According to evGW0@r2SCAN, Be2Cd3SSe4 in I-4m2 (-3% biaxial strain in the (001) plane) has a calculated smallest direct gap of 2.003 eV.

According to r2SCAN+D3(BJ)-ATM, C6H6N2O2 in Pna21, no. 33 (at a pressure of 2 GPa) has a volume of 8.3 Å³/atom. Experiment gives C6H6N2O2 (Pna21) at ambient pressure a volume of 9.22 Å³/atom (100 K, diffraction).

At the HSE level, Li2CrF4 in C2/m, no. 12 shows a net moment of 0.00 μB/atom.

According to r²SCAN, CoNi3Al4 in Pmmm has a longest distance from Al to its first shell of neighbours of 2.490 Å.

According to WC, MnAl6Ge2 in P-62m, no. 189 (in the MnAl6Si2 lattice) has a calculated band gap of 0.00 eV.

According to GGA-PBEsol, Ag2MnCl4 in I-4, no. 82 has a mean electron mass of 0.34 m_e.

According to GGA-PBEsol, Ti2NbVO8F2 in Cm, no. 8 has an energy of formation of -2.87 eV/atom.

At the r²SCAN level, Cr3Fe3Ga2 in Pmmm (remark: doubtful) shows a net moment of 1.12 μB/atom.

According to r²SCAN, LiFeSe2 in I41/amd, no. 141 (remark: doubtful: it includes the strain energy of another functional's geometry) has an energy of formation of -0.60 eV/atom.

At the r²SCAN level, CaAgBr4 in I4/mcm, no. 140 shows a volume of 29.0 Å³/atom.

At the HSE level, PbMgSn3Se2Te3 in Amm2 (-1% biaxial strain in the (001) plane) shows a calculated band gap of 0.50 eV.

According to vdW-DF3-opt1, nevskite (BiSe) (-0.75% [1-100] uniaxial strain) has a volume of 29.2 Å³/atom. Experimentally, unstrained BiSe (Fm-3m) has a volume of 26.87 Å³/atom (diffraction).

According to N12, Cr2Pd3Pt3 in Fmmm, no. 69 (spin polarization neglected) (remark: doubtful: it includes the strain energy of another functional's geometry) has an energy relative to the ferromagnetic start of 627.8 meV per Cr atom.

At the OFR2 level, ScHf2Fe9 in R-3m, no. 166 ((0001) plane strained biaxially by +4.5%) shows a density of states within about 0.4 eV of the Fermi level of 0.807 states/eV per atom, a spin polarisation near the Fermi level of 0.23 % and a largest spin moment on one atom of 2.280 μB.

At the PET-OMat-S (machine-learned potential) level, Ru2CoPt4Cu in P4/mmm, no. 123 shows an energy of formation of 0.07 eV/atom.

At the r²SCAN level, Ba2Mg4GaSn3 in P-4m2, no. 115 (uniaxial [001] strain of +1.5%, laterally clamped) shows a density of states within about 0.2 eV of the Fermi level of 0.349 states/eV per atom, an energy relative to the unstrained cell of 1.187 meV/atom and a uniaxial stress, positive in tension of 1.088 GPa.

At the PBEsol+DMFT level, MnSnF6 in P-1, no. 2 shows a largest lasting moment of a d shell in the paramagnet of 4.903 μB and a largest instantaneous moment of a d shell of 4.913 μB.

According to HSE, LuLiSn2 in P4/nmm, no. 129 has an energy of formation of -0.45 eV/atom.

At the MS-B86bl level, CoRh3Cu4Al8 in Imm2, no. 44 shows a density of states within about 0.4 eV of the Fermi level of 0.125 states/eV per atom.

According to HSE03, In2B2PAs3 in Cm has a calculated smallest direct gap of 0.274 eV.

According to rev-vdW-DF2, Hf4SnSe8Te2 in P3m1, no. 156 has an energy of formation of -1.03 eV/atom.

At the DFT-LDA level, a 2D sheet of AsTeCl (remark: doubtful) shows an electron affinity of 3.81 eV.

At the DFT-LDA level, NbPSe in P4/nmm, no. 129 (in the UPSe lattice) shows a density of states within about 0.2 eV of the Fermi level of 0.702 states/eV per atom.

According to HSE, Au2Cu3NiSn2 in Amm2, no. 38 has a density of states within about 0.2 eV of the Fermi level of 0.295 states/eV per atom.

According to r²SCAN, AgCdAlTe3 in Cm, no. 8 ((001) plane strained biaxially by +0.8%) has a hole mass (harmonic mean over directions) of 0.650 m_e, an energy relative to the unstrained cell of 0.678 meV/atom and a mean in-plane stress, positive in tension of 0.455 GPa.

According to OFR2, ordered CaHf0.5Ti1.5Ir2 in C222, no. 21 (in the Ca2HfZr3Ir4 lattice) has a density of states within about 0.2 eV of the Fermi level of 0.881 states/eV per atom.

According to r²SCAN, CaRu4Sb12 in Im-3 (remark: doubtful: it includes the strain energy of another functional's geometry) has an energy of formation of -0.33 eV/atom.

According to r2SCAN+rVV10, Cd2AlIn3Se8 in R-3m has a volume of 25.4 Å³/atom.

At the r2SCAN+D3(BJ) level, TiSeHBr in R3m, no. 160 shows an energy of formation of -1.10 eV/atom.

According to r²SCAN, Sc5PTe4 in Immm, no. 71 has a density of states within about 0.2 eV of the Fermi level of 0.715 states/eV per atom.

At the MVS level, CoPt2Zn in P4mm shows a net moment of 0.53 μB/atom.

According to rVV10, C10H8BrSb3O2 in P21/m, no. 11 has an energy of formation of 0.13 eV/atom.